First-principles data

DFT-PBE run on cotunnite-type CaH2(100) (Pnma), film thickness 11.8 Å finished: ionization energy = 5.36 eV
PET-OMat-S (machine-learned potential) run on W3TaSi8 (Fmmm), substitutional As on the Si site (next to 5 Si and 5 W), 1 out of 16 finished: substitution energy = 0.94 eV
DFT-PBEsol run on ordered Ga0.75Al0.25Sb (Cm), neutral Ga antisite on the Al site (site 1 of 2), 32 atoms/cell finished: mean outward shift of the defect site's first shell of neighbours = -0.013 Å, largest shift of a host atom = 0.017 Å
PBE+D3(BJ) run on Cs2O, (11-20) thin film, approximately 8 Å thick, with Rb on the outermost Cs sites finished: ionization energy = 1.83 eV
r²SCAN+SOC run on Mo2Ta2HfC5 (C2/m), neutral native C interstitial, 30-atom host supercell, chemical potentials taken from the elemental phases (remark: doubtful: it includes the strain energy of another functional's geometry) finished: formation energy = 4.39 eV
SevenNet-l3i5+D3(BJ) (machine-learned potential) run on Sr4SeS3 (Pm-3m) finished: transverse speed of sound in a polycrystal = 2.611 km/s, elastic Debye temperature = 286.1 K
DFT-PBEsol run on ordered AgIn0.5Al0.5Se2 (I-4) finished: lattice constant a = 5.989 Å, lattice constant c = 11.45 Å
DFT (LDA) run on Mo2SSe3 (Cm) finished: hole mass (harmonic mean over directions) = 0.849 m_e
DFT (r2SCAN) run on ordered Na0.25Li0.75Cl (Pm-3m) finished: calculated band gap = 6.89 eV
DFT (LDA) run on VYAs4(100) (Pmn2_1), film thickness 5.3 Å finished: work function = 4.33 eV
DFT-PBE run on ordered Si0.5Ge1.5N2O (P1) finished: longitudinal speed of sound in a polycrystal = 6.454 km/s, transverse speed of sound in a polycrystal = 3.898 km/s, elastic Debye temperature = 536.2 K
DFT-PBEsol run on WNb(010) (Cmme), film thickness 6.9 Å (remark: doubtful: it includes the strain energy of another functional's geometry) finished: surface energy = 3.20 J/m²
SevenNet-0 (machine-learned potential) run on Nb2W3 (C2/m) (remark: without LO-TO splitting) finished: highest zone-center phonon = 189 cm⁻¹
DFT (r2SCAN) run on Li2GeO3(100) (Cmc2_1), film thickness 14.5 Å finished: mean distance to the nearest neighbour = 1.793 Å, distance between the film's outermost nuclei = 12.70 Å, shortest distance between two atoms = 1.708 Å
DFT-PBEsol run on Sn3Si5 (P1), neutral Si-on-Sn antisite (next to 1 Si and 3 Sn), 32-atom cell finished: mean outward shift of the defect site's first shell of neighbours = -0.177 Å, largest shift of a host atom = 0.187 Å
PBEsol+D3 run on ordered SnS1.25Se0.75 (P1), neutral S vacancy (site 5 of 5), 24 atoms/cell finished: calculated widest gap near the Fermi level = 0.315 eV, calculated gap between filled and empty levels = 0.315 eV; vs experimental value: undoped SnS1.25Se0.75 (alloy, P-3m1): optical gap 1.71 eV (300 K, piezoreflectance)